Crystal	Space group	System	Method	Remark	Result	expt.
β-Si3N4	P63/m	(0001) surface, 7.3 Å film	SCAN	-	conduction band minimum below the vacuum level 3.80 eV	Si3N4 (amorphous): electron affinity = 2 eV
zinc-blende gallium monophosphide	-	(110) slab, 3.8 Å film	DFT-PBE	-	conduction band minimum below the vacuum level 3.71 eV	electron affinity = 3.74 eV ((110) face, photoemission ionisation energy less the band gap)
Co4Fe	C2/m, #12	(100) slab, 7.1 Å film	DFT-PBEsol	-	surface energy σ 2.87 J/m²	-
LiOH	P4/nmm	sheet, 2 layers	r2SCAN+D3(BJ)	-	IP 5.31 eV	-
SnHfSi2O8	I-4m2, #119	Al at the Si position (Al_Si) (site 2 of 2), 1 in 6	DFT-PBEsol	doubtful: the moment doesn't fit the electron count, so bands are partly filled on this k-mesh	total magnetization of the cell 0.511 μ_B; maximum site-projected spin moment 0.048 μ_B	-
tetragonal lanthanum orthovanadate	-	-	DFT (LDA)	-	cell volume per atom 14.6 Å³ per atom	LaVO4 (P21/c): volume = 13.90 Å³/atom (293 K, diffraction)
CoCu5	P-3m1	-	rev-vdW-DF2	-	near-Fermi-level density of states (DOS, window half-width ≈ 0.4 eV) 0.539 states/eV per atom; spin polarization near the Fermi level -38.06 %; maximum site-projected spin moment 1.464 μ_B	-
boron nitride	Fmm2, #42	freestanding sheet, 3 layers	TPSS	-	conduction band minimum below the vacuum level 1.71 eV	BN (cubic, F-43m): electron affinity = -0.3 eV
AlTlPAs	P3m1, #156	(11-20) slab, 4.1 Å film	DFT-PBEsol	-	conduction band minimum below the vacuum level 3.87 eV	-
Zn3HgTe3Se	Cm, #8	-	DFT-r2SCAN	-	orientationally averaged effective hole mass (harmonic average) 0.219 m_0; HgZn3Se4–HgZn3Te4 mixing energy (Cm endmembers as reference) 14.03 meV atom⁻¹	-
Cd3SSeTe	Cm	-	DFT-HSE06	-	theoretical energy band gap 1.30 eV	-
BiAgAsI	R3m, #160	(11-20) slab, 10.4 Å film	PBE+D3(BJ)	doubtful: it includes the strain energy of another functional's geometry	surface energy σ 0.44 J/m²	-
bismuth selenide chloride	Pnma, #62	(010) slab, 4.2 Å film	HSE06@PBE	-	conduction band minimum below the vacuum level 3.24 eV	-
Ge2SiN4	I-42d, #122	B at the Si position (B_Si), 1 in 4	DFT-PBE	-	total magnetization of the cell 0.999 μ_B; maximum site-projected spin moment 0.085 μ_B	-
hafnium zirconate	Pmmn, #59	(100) slab, 7.1 Å film	MACE-MPA-0 (machine-learned potential)	-	surface energy σ 0.87 J/m²	-
Hf2SrBaO6	P4/mmm, #123	-	MACE-MPA-0 (machine-learned potential)	-	cell volume per atom 14.5 Å³ per atom	-
Cd2SrP2	P-3m1, #164	(0001) slab, 7.3 Å film	DFT-PBE	-	⟨dNN⟩ 2.711 Å; slab thickness between the outermost nuclei 4.992 Å; separation of the closest pair of atoms 2.590 Å	-
Al6Cu3Pt	P3m1, #156	neutral Cu vacancy (V_Cu) (site 2 of 3), 30-atom cell, from the pure elements	DFT-PBEsol	-	defect formation energy 0.52 eV	-
rock-salt barium monosulfide	Fm-3m, #225	-	r2SCANh	-	theoretical maximum bandgap in the neighbourhood of the Fermi energy 3.160 eV; theoretical energy of the lowest unoccupied state relative to the highest occupied state 3.160 eV	band gap = 4.0 eV
cubic Laves phase Pt2Ca	-	Au at the Pt position (Au_Pt), 25% Au	DFT-r2SCAN	-	near-Fermi-level density of states (DOS, window half-width ≈ 0.4 eV) 0.484 states/eV per atom	-
AlInCu2O4	P-3m1, #164	(11-20) slab, 7.8 Å film	DFT-PBE	-	IP 4.58 eV	-
alpha-elemental iron	-	-	DFT-r2SCAN	-	bulk modulus B0 177 GPa	bulk modulus = 169.8 GPa (293 K, soft)
lithium zinc phosphide	F-43m, #216	(110) slab, 6.1 Å film	DFT-PBE	-	IP 4.28 eV	-
B-ditantalum pentoxide	-	N at the O position (N_O) (site 1 of 3), 10% N	DFT-PBEsol	-	total magnetization of the cell 1 μ_B; maximum site-projected spin moment 0.449 μ_B	-
ZrHfCN	P3m1, #156	-	DFT-r2SCAN	-	cell parameter a 3.205 Å; c lattice constant 5.529 Å	-
TaWGe2Si2	Amm2	(010) surface, 4.6 Å film	DFT (LDA)	-	near-Fermi-level density of states (DOS, window half-width ≈ 0.2 eV) 0.852 states/eV per atom	-
Ba2P	R-3m	(10-11) surface, 15.6 Å film	MS2	-	work function 1.92 eV	-
Al2BAs3	P3m1, #156	(11-20) slab, 3.8 Å film	DFT-PBE	-	IP 5.47 eV	-
Cd4Te3Se	Pm-3m, #221	-	DFT-PBEsol	-	cell volume per atom 25.9 Å³ per atom	-
Pt4Se3S3Te2	-	freestanding sheet	PET-MAD-S 1.6+D3(BJ) (machine-learned potential)	-	formation enthalpy -0.38 eV per atom	-
AlInCdO4	Imma, #74	Ga at the Cd position (Ga_Cd), 1 in 4	DFT-PBE	-	cell parameter a 6.078 Å; b lattice parameter 6.411 Å; c lattice constant 8.926 Å; ⟨dNN⟩ (dopant site, 4-fold coordination) 1.977 Å; relative change in volume per atom -1.182 %	-
WMoS4	P-6m2, #187	-	r2SCAN+D3(BJ)	-	cell parameter a 3.169 Å; c lattice constant 12.37 Å	-